DFT results

NaSmP2S6 (P2_1/c) by OFR2 -> formation energy from the elements -1.00 eV atom⁻¹
CoSb3 (Im-3), on the r2SCAN structure by DD-r2SCANH (remark: without spin–orbit coupling, which may invert its bands) -> computed energy gap 0.58 eV; vs experiment: band gap = 0.23 eV (skutterudite)
3R-copper(I) gallium oxide by r2SCAN+D3 (remark: the highest of several in any direction) -> zone-centre longitudinal optic mode frequency 765 cm-1
Cs3Bi2Br9 (P-3m1) by HSE06, corrected for spin-orbit coupling -> formation energy from the elements -1.30 eV atom⁻¹
tiemannite (mercury(II) selenide) by HSEsol -> computed energy gap 0.00 eV; vs experiment: band gap = 0.0 eV (zero-gap material)
Na3Sn2ClF6 (R-3c) by PBE+D3 -> cell volume per atom 17.1 Å³ per atom
calcite-type gallium orthoborate by vdW-DF-cx -> cell volume per atom 8.7 Å³ per atom; vs experiment: volume = 8.53 Å³/atom (100 K, diffraction)
Ba2SmInSe5 (Cmc2_1) by rev-vdW-DF2 (remark: 4f levels left out) -> computed minimum direct energy gap 0.96 eV
α-beryllium dihydride (Ibam) by PBE+D3 -> C33 97.3 GPa, C44 34.5 GPa, C66 27.8 GPa
KCu4AsS4 (P2_1), at the r2SCAN geometry by an optimally tuned hybrid with spin-orbit coupling -> computed energy gap 2.47 eV
Nb3Se5Cl7 (P21/m) by r2SCAN meta-GGA -> cell volume per atom 26.9 Å³ per atom; vs experiment: volume = 24.81 Å³/atom (diffraction)
L12 Cu3Au by MS2 -> C33 215 GPa, C44 84.3 GPa, C66 84.3 GPa; vs experiment: C44 = 68 GPa (L1_2, single crystal, 298 K)
Bi6Cu3S10I (Pnma) by optB88-vdW -> formation energy from the elements -0.38 eV atom⁻¹
CsCl-type caesium iodide by PBE0 -> computed minimum direct energy gap 5.50 eV; vs experiment: band gap = 6.3 eV (B2 (CsCl-type))
layered LiCoO2 (R-3m), on the r2SCAN+U structure by G0W0 from r2SCAN -> computed minimum direct energy gap 2.96 eV
Nowotny chimney-ladder Mn15Si26 by optB88-vdW -> length of lattice vector a 5.506 Å, unit-cell parameter c 65.365 Å; vs experiment: a = 5.525 Å (298 K)